crystal & space group & case & method & remark & result & expt. \\
\hline
Na$_{2}$ZnSi$_{2}$O$_{6}$ & Fdd2 & +1.5% uniaxial strain along [010] & PET-OMat-S+D3(BJ) (machine-learned potential) & - & V/N 13 Å3/atom & unstrained Na2ZnSi2O6 (Fdd2): volume = 12.87 Å³/atom (diffraction) \\
SnSi3C4 & Cm & - & r2SCAN & - & m$_{h}$* (harmonic average over directions) 0.660 m₀ & - \\
GeCuPF & P4/mmm & - & r2SCAN & - & ΔE$_{f}$ -0.6 eV per atom & - \\
LiNbO3-type zinc metagermanate & - & +2% biaxial strain in the (10-10) plane & PBEsol & - & m$_{h}$* (harmonic average over directions) 2.260 m₀; E$_{strain}$ 7.534 meV/atom; average in-plane normal stress (+ tensile, − compressive) 6.811 GPa & - \\
CrSeO$_{4}$ & C2/c & - & SevenNet-l3i5 (machine-learned potential) & - & lowest zone-center optical phonon frequency (negative if imaginary) 83.11 1/cm & - \\
Hg$_{2}$ZnSe$_{2}$Te & Immm & on the lattice of Cd2ZnSe2Te & PBEsol & - & average nearest-neighbor distance ⟨d$_{NN}$⟩ 2.764 Å; mean bond length between the Hg site and its 6 nearest neighbours 2.873 Å & - \\
hafnium titanium niobium nitride (Hf$_{2}$TiNb$_{2}$N$_{5}$) & Immm & - & WC & - & average DOS within approximately ±0.2 eV of the Fermi level 0.434 states/eV per atom & - \\
ordered CrW$_{0.5}$Mo$_{0.5}$N$_{2}$ & Cm & - & RPBE & doubtful: it includes the strain energy of another functional's geometry & ΔE$_{f}$ -0.4 eV per atom & - \\
hafnium tin selenide (HfSnSe$_{4}$) & P-4m2 & at 1.5 GPa & PBEsol & - & relative change in volume ΔV/V$_{0}$ -2.168 % & - \\
AuBi$_{3}$ intermetallic & P4/mmm & - & PBE & - & average DOS within approximately ±0.2 eV of the Fermi level 0.470 states/eV per atom; Fermi-surface average of v$_{F}$ 10.87 10⁵ m/s & - \\
ordered In$_{0.5}$Al$_{0.5}$Sb & P-4m2 & - & PET-MAD-S 1.6 (machine-learned potential) & without LO-TO splitting & highest phonon wavenumber at q = 0 (without LO–TO splitting) 307 1/cm & - \\
ordered In$_{0.5}$Ga$_{0.5}$N & Cm & +1.6% uniaxial strain along [100] & PBE & - & distance from indium to the furthest atom in its first coordination sphere 2.203 Å; mean transverse strain ε$_{trans}$ -0.423 % & - \\
orthorhombic perovskite BTO & - & +2.4% biaxial strain in the (001) plane & rigid-ion Morse (force field) & doubtful & E$_{strain}$ 15.17 meV/atom; average in-plane normal stress (+ tensile, − compressive) 7.609 GPa & - \\
zinc metatitanate (ZnTiO$_{3}$) & Pm-3m & at 8 GPa & PET-OMAD-S (machine-learned potential) & without LO-TO splitting & highest phonon wavenumber at q = 0 (without LO–TO splitting) 686 1/cm & - \\
Ca$_{3}$Gd$_{4}$Pt$_{4}$Sn$_{13}$ intermetallic & P4/m & - & PBE+U & - & a 11.55 Å; unit-cell parameter c 4.612 Å & - \\
ordered Cd$_{0.5}$Zn$_{0.5}$S$_{0.5}$Se$_{0.5}$ & P3m1 & +0.5% biaxial strain in the (0001) plane & LDA & - & E$_{strain}$ 0.337 meV/atom; average in-plane normal stress (+ tensile, − compressive) 0.591 GPa & - \\
Zr2SSe2Te & P3m1 & +1% uniaxial strain along [1-100] & r2SCAN+rVV10 & - & average DOS within approximately ±0.4 eV of the Fermi level 0.336 states/eV per atom & - \\
gamma-gallium(II) selenide & - & +1% biaxial strain in the (0001) plane & PBE+D3(BJ) & without LO-TO splitting & highest phonon wavenumber at q = 0 (without LO–TO splitting) 305 1/cm & unstrained GaSe (γ, R3m): highest zone-centre phonon = 307.4 cm⁻¹ (single crystal, 298 K, A1 mode, Raman scattering) \\
In$_{5}$NP$_{3}$As & Imm2 & - & PBEsol & - & V/N 24 Å3/atom & - \\
beta-silver mercury iodide & - & +2.4% biaxial strain in the (001) plane, other dimensions held & PBE & - & E$_{strain}$ 3.300 meV/atom; average in-plane normal stress (+ tensile, − compressive) 0.506 GPa & - \\
C40 chromium disilicide & P6$_{2}$22 & - & WC & - & computed direct band gap 0.505 eV & smallest direct gap = 0.67 eV (optical absorption) \\
Zr3Mo2Si3 & P63/mcm & - & revTPSS & - & ΔE$_{f}$ -0.8 eV per atom & - \\
Ge$_{4}$Sb$_{3}$Br$_{3}$ & P2$_{1}$/m & - & rev-vdW-DF2 & - & average DOS within approximately ±0.4 eV of the Fermi level 0.427 states/eV per atom & - \\
barium copper chromium oxide (Ba$_{2}$Cu$_{2}$CrO$_{5}$) & Immm & - & PBE+U & - & magnetization M 0.0 μB/atom & - \\